Simulation summary

Ge11C3 (space group Cm) by PET-OMAD-S (machine-learned potential) => elastic Debye temperature θD 405.0 K
hafnium germanate (HfGeO4) (space group Pmn21, orthorhombic) by GGA-PBEsol => harmonic mean of the directional hole effective masses 1.721 m₀
rutile stannic oxide (space group P42/mnm, tetragonal) by HSE => calculated band-gap energy 2.27 eV; vs observed: band gap = 3.6 eV (tetragonal)
ordered In0.25Al0.75Sb (space group Pmm2, orthorhombic) by r²SCAN => D_calc 4.780 g/cm^3, mean nearest-neighbor separation 2.717 Å, cell length a 4.553 Å, b 6.064 Å, lattice parameter c 8.592 Å, average distance from the In site to its 5 nearest neighbors 2.917 Å
MgCdIn4O8 (space group F-43m, cubic), -2% uniaxial strain along [110] by SevenNet-0 (machine-learned potential) => mean atomic volume 13.8 Å3/atom
B1 lithium chloride, +1.6% biaxial strain in the (110) plane by rSCAN => mean atomic volume 17.1 Å3/atom; vs observed: unstrained LiCl (Fm-3m): volume = 17.00 Å³/atom (diffraction)
B2 nickel monoaluminide by GGA-PBEsol => C44 129.0 GPa, free-carrier plasma energy averaged over all directions 7.247 eV, direction-averaged ρλ 7.249 10⁻¹⁶ Ω m², VRH Poisson's ratio 0.305, longitudinal wave speed cL in a polycrystal 6.770 km s⁻¹, aggregate shear-wave velocity VS 3.589 km s⁻¹; vs observed: C44 = 116.8 GPa (single crystal), Poisson's ratio = 0.313 (polycrystal, 295 K)
Y4Sb2Te3 (space group P-43m, cubic) by PET-OMat-S (machine-learned potential) => formation enthalpy -0.77 eV/atom
YbSi (space group Cmcm, orthorhombic), +3% biaxial strain in the (100) plane, other dimensions held by GGA-PBE => mean in-plane stress (negative in compression) 3.542 GPa
Li4MnF7 (space group F-43m) by GGA-PBE => formation enthalpy -2.78 eV/atom
monoclinic CoSb2 (space group P21/c), +1.2% uniaxial strain along [100] by GGA-PBEsol => near-Fermi-level density of states (DOS, window half-width ≈ 0.4 eV) 0.281 states/eV per atom, E_strain 1.344 meV atom⁻¹, uniaxial stress (tension positive) 1.994 GPa
Pb4SSeTe2 (space group R3m), +1% biaxial strain in the (0001) plane by SevenNet-0 (machine-learned potential) => E_strain 0.991 meV atom⁻¹, mean in-plane stress (negative in compression) 0.521 GPa
BiScSTe2, freestanding sheet, +3% biaxial strain in its plane by WC => calculated band-gap energy 0.82 eV
cubic thorium oxide, +1% biaxial strain in the (001) plane by GGA-PBEsol => static dielectric constant 20.8; vs observed: unstrained ThO2 (Fm-3m): static permittivity = 18.9 (low-frequency dielectric measurement)
cubic cesium lead tribromide (space group Pm-3m, cubic) by PET-OMat-S (machine-learned potential) => mean atomic volume 43.3 Å3/atom; vs observed: volume = 40.45 Å³/atom (diffraction)
SnPtS2Se2 (space group P3m1, trigonal) by rev-vdW-DF2 => mean atomic volume 22.0 Å3/atom